Calculated properties

Experiment gives unstrained BaSi (Cmcm) a volume of 30.97 Å³/atom (diffraction).
Q: What does PBE give for barium monosilicide (#63) (biaxially strained by -1.5% in the (001) plane)?
A: The V/N is 31 Å³/atom.

Task: estimate the PBEsol result for SbInNi2O6 (#146).
Answer: net magnetization 0.0 Bohr magnetons per atom

Task: estimate the PBE+D3(BJ) result for MoReS3Te (#156) (at 0.5 GPa).
Answer: lattice parameter a 3.279 Å, cell length c 12.14 Å, ρ 7.433 g cm⁻³, average distance from each atom to its closest neighbor 2.449 Å, shortest Mo–neighbor distance in the first coordination shell 2.406 Å and longest Mo bond length in the first coordination shell 2.707 Å

Task: estimate the PBE result for Cs2BrI (#123) (biaxially strained by -0.5% in the (001) plane).
Answer: static k value 9

Task: estimate the r²SCAN+rVV10 result for Ca3Ga2O5Cl2 (#139) (uniaxially strained by -1% along [110]).
Answer: theoretical direct gap E_g,dir 4.045 eV

Q: What does WC give for Ca2TiFeO6 (P4/mmm)?
A: The average DOS within approximately ±0.2 eV of the Fermi level is 0.176 states/eV per atom, the spin polarization near the Fermi level is -56.12 % and the highest spin moment of any atom is 2.660 Bohr magnetons.

Task: estimate the GFN1-xTB (tight binding) result for GeSi7 (#215).
Answer: V/N 22 Å³/atom

Task: estimate the optB88-vdW result for TaGeSi (#43).
Answer: E_f -0.1 eV/atom

Q: What does PET-MAD-S 1.6 (machine-learned potential) give for the In-Al compound InAl7 (#166)?
A: The V/N is 17 Å³/atom.

Task: estimate the r2SCAN result for InGaAlSb3 (indium gallium aluminum antimonide) (#156) (uniaxially strained by +0.75% along [1-100]).
Answer: E(ε) − E(0) 0.414 meV per atom and uniaxial stress (tension positive) 0.567 GPa

Task: estimate the PET-OMat-S (machine-learned potential) result for GeSc2Se2Te2 (#119) (biaxially strained by -2% in the (001) plane).
Answer: V/N 26 Å³/atom

Task: estimate the PBE result for InGaAsSb (#160).
Answer: V/N 30 Å³/atom

Q: What does PBEsol give for dilithium peroxide (#131) (in the unit cell of AgO)?
A: The average DOS within approximately ±0.2 eV of the Fermi level is 1.220 states/eV per atom and the mean Fermi velocity ⟨v_F⟩ is 2.293 10⁵ m/s.

Task: estimate the PBE result for CdMnO3 (cadmium manganese oxide) (#140).
Answer: highest spin moment of any atom 2.534 Bohr magnetons and hole effective mass (harmonic mean over directions) 2.319 m_e

Q: What does PBEsol give for CuAu-ordered GaAlN2 (P-4m2) (-3% uniaxial strain along [001], other dimensions held) (remark: without LO-TO splitting)?
A: The ω_max(Γ) is 711 1/cm.

Q: What does PBEsol give for NaLiTa2S6 (R3)?
A: The theoretical VBM–CBM gap is 0.7 eV.

Q: What does PBEsol give for copper aluminium ditelluride (#122) (uniaxially strained by +1.2% along [110])?
A: The wavenumber of the lowest-lying optical phonon at the Brillouin zone centre (negative if imaginary) is 53.72 1/cm.

Q: What does r2SCAN give for TaVSe5 (tantalum vanadium selenide) (#31) (remark: doubtful: it includes the strain energy of another functional's geometry)?
A: The E_f is -0.5 eV/atom.

Task: estimate the PBE result for C2SiN4 (#9) (applied [010]–[001] shear of +1.5%) (remark: doubtful: the k-points may have missed a band edge, or a crossing of bands).
Answer: average electron effective mass 1.32 m_e

Q: What does r2SCAN give for Cd4HfSnO8 (P2/m) (at 2.5 GPa)?
A: The V/N is 13 Å³/atom.

Q: What does r2SCAN give for Hf2Ti3N5 (hafnium titanium nitride) (#71) (biaxially strained by -0.8% in the (001) plane)?
A: The lattice parameter a is 3.065 Å, the unit-cell parameter b is 4.337 Å, the cell length c is 15.49 Å, the ρ is 9.202 g cm⁻³, the average distance from each atom to its closest neighbor is 2.144 Å and the shortest Hf–neighbor distance in the first coordination shell is 2.169 Å.

Q: What does AM05 give for KYTi2O6 (potassium yttrium titanium oxide) (#121)?
A: The hole effective mass (harmonic mean over directions) is 1.059 m_e.

Task: estimate the PBE result for Al2Ga2P3As (Pm) (-1.6% uniaxial strain along [100]).
Answer: theoretical VBM–CBM gap 1.2 eV

Q: What does rev-vdW-DF2 give for bismuth(III) bromide (#182) (biaxially strained by -1.5% in the (0001) plane)?
A: The hole effective mass (harmonic mean over directions) is 3.881 m_e, the E(ε) − E(0) is 1.692 meV per atom and the mean in-plane stress σ_∥ (positive = tensile) is -0.545 GPa.